{"formula": "Ba2CuGa3Al4", "sg": "C222, No. 21", "case": "Pb_Ga (5-fold site), 1 in 9", "xc": "SOGGA", "density of states within about 0.4 eV of the Fermi level [states/eV per atom]": 0.365}
{"formula": "GdBi2O4Cl", "sg": "P4/mmm, No. 123", "xc": "HSE06 hybrid DFT", "calculated widest gap near the Fermi level [eV]": 2.318, "calculated gap between filled and empty levels [eV]": 2.318, "largest spin moment on one atom [μB]": 6.841, "expt.": "band gap 2.34 eV (powder, diffuse reflectance)"}
{"formula": "In5GaSb6", "sg": "P1, No. 1", "case": "Pb_In (site 2 of 3), 1 in 15", "xc": "SevenNet-0 (machine-learned potential)", "substitution energy [eV]": 0.41}
{"formula": "Ag2CuAsO4", "sg": "P1, No. 1", "case": "S_O (site 3 of 4), 1 in 16", "xc": "r2SCAN+rVV10", "remark": "doubtful: it includes the strain energy of another functional's geometry", "substitution energy [eV]": 1.51}